First-principles data

Within PBE+D3(BJ), BiGaO3 in R-3c is found to have a calculated band gap of 2.40 eV. Within GGA-PBE, CaAgCoAs2 in I-4m2 (-1.5% biaxial strain parallel to (001)) is found to have a magnetic moment of 0.00 μB per atom. Within GGA-PBE, BaFeF4 in Cmc2_1 (alternating spin-up and spin-down (001) planes) is found to have an average volume per atom of 15.9 Å^3/atom. As measured, BaFeF4 (Cmc21) has a volume of 15.33 Å³/atom (diffraction). CdZnTe2 in P-4m2 (under uniaxial strain of +1.6% in the [001] direction) was studied in GGA-PBE (remark: without LO-TO splitting), where its highest optical phonon frequency at Γ equals 162 cm-1. CaYAsS in P4/mmm was studied in rev-vdW-DF2, where its formation energy per atom equals -1.94 eV per atom. MgB2C2 in Pnnm was studied in r²SCAN, where its formation energy per atom equals -0.28 eV per atom. h-boron nitride (+2% biaxial strain parallel to (0001)) was studied in HSE06@PBE, where its calculated band gap equals 4.64 eV. In experiments on unstrained BN (h-BN, P63/mmc), the band gap is 6.1 eV. K2PbClF6 in Fm-3m (at 1 GPa) was studied in PET-OMAD-S (machine-learned potential), where its average volume per atom equals 20.1 Å^3/atom. Within HSEsol, rock-salt aluminum antimonide in Fm-3m is found to have a calculated band gap of 0.00 eV. In the lab, AlSb (zincblende, F-43m) shows a band gap of 1.6 eV (0 K). PdAg3 in I4/mmm (under uniaxial strain of +3% in the [001] direction) was studied in GGA-PBE, where its a equals 4.071 angstrom, its length of lattice vector c equals 8.299 angstrom, its ρ_calc equals 10.38 g/cm³, its average nearest-neighbour interatomic distance equals 2.878 angstrom, its shortest center-to-vertex distance in the Ag coordination polyhedron equals 2.878 angstrom and its longest Ag bond length in the first coordination shell equals 2.906 angstrom. SrPbTi2O6 in P4/mmm (-3% axial strain along [001] at fixed cross-section) was studied in r²SCAN (remark: doubtful), where its average electron effective mass equals 0.68 m_e. Within GGA-PBEsol, Heusler Co2FeGe is found to have a magnetic moment of 1.36 μB per atom. Experiment gives it a saturation moment per atom of 1.525 μB (polycrystal, magnetometry). Ag6SbBi in P-6m2 (lattice parameters set to Na6SbBi values) was studied in GGA-PBE, where its average nearest-neighbour interatomic distance equals 3.031 angstrom and its d_avg (Ag site to first-shell neighbours) equals 3.426 angstrom. Within GGA-PBE, CsSnIBr2 perovskite in P4/mmm (under uniaxial strain of -2% in the [110] direction) is found to have an average volume per atom of 43.7 Å^3/atom. CsLiTa2O6 in P4/mmm was studied in GGA-PBE, where its calculated direct gap Eg,dir equals 2.181 eV. Within GGA-PBEsol, a two-dimensional structure of FePTe3 (in-plane uniaxial ε = +4%, ⊥ shortest lattice translation, other dimensions kept constant) is found to have a strain-induced change in total energy of 13.12 meV atom⁻¹ and a 2D uniaxial stress σ (positive in tension) of 2.651 N/m. PbCu2 in I4/mmm was studied in PBE+D3 (remark: doubtful: it includes the strain energy of another functional's geometry), where its formation energy per atom equals 0.25 eV per atom. Within r²SCAN, molybdenum phosphide in P-6m2 is found to have a lowest zone-center optical phonon frequency (negative if imaginary) of 399.2 cm-1. Ta2NbRu3 in P4/mmm (-2% biaxial strain in the (001) plane) was studied in PET-OMAD-S (machine-learned potential), where its average volume per atom equals 15.3 Å^3/atom. CoCu in Cmmm (P = 20 GPa) was studied in GGA-PBEsol, where its average volume per atom equals 10.1 Å^3/atom. Cu3PTe4 in I-42m (+2% biaxial strain parallel to (100)) was studied in GGA-PBEsol, where its electronic DOS in a window of about ±0.2 eV centered on the Fermi energy equals 0.239 states/eV per atom, its strain-induced change in total energy equals 3.952 meV atom⁻¹ and its mean in-plane normal stress in the tension-positive convention equals 1.292 GPa. AuAg3 in Cmmm (under uniaxial strain of +1.5% in the [001] direction) was studied in GGA-PBE, where its longest Ag bond length in the first coordination shell equals 2.951 angstrom and its strain averaged over the two transverse directions equals -0.486 %. Within Tersoff (force field), SiGe3 in P-4m2 (remark: without LO-TO splitting) is found to have a highest optical phonon frequency at Γ of 434 cm-1. Within revTPSS, Mg2HfGeO6 in R3 is found to have a calculated band gap of 3.84 eV. Within PBE+D3(BJ), indium suboxide in Pn-3m (P = 2 GPa) is found to have a calculated band gap of 0.00 eV. Within LDA, WSiC2 in P6_3mc is found to have an electronic DOS in a window of about ±0.2 eV centered on the Fermi energy of 0.359 states/eV per atom. MgSn2O3 in P2_1/m (under uniaxial strain of +2.4% in the [010] direction) was studied in PBE+D3(BJ), where its average volume per atom equals 17.1 Å^3/atom. A sheet of W2Se3Te (+0.8% biaxial strain in its plane) was studied in r2SCAN+SOC, where its average electron effective mass equals 0.40 m_e. Al4Sb3P in P-43m was studied in GGA-PBEsol, where its average volume per atom equals 26.9 Å^3/atom. TaWTe4 in P-6m2 was studied in rev-vdW-DF2, where its average volume per atom equals 26.5 Å^3/atom. Within rigid-ion Morse (force field), BST50 in Pm (under uniaxial strain of +2.25% in the [010] direction) (remark: doubtful) is found to have a strain-induced change in total energy of 2.712 meV atom⁻¹ and a tension-positive uniaxial stress of 3.050 GPa. Within PET-OMat-S (machine-learned potential), Ba2NbTiO6 in P4/mmm ([100], [001] shear strain component = +5.4%) is found to have a strain-induced change in total energy of 11.99 meV atom⁻¹ and a shear stress component of 5.187 GPa.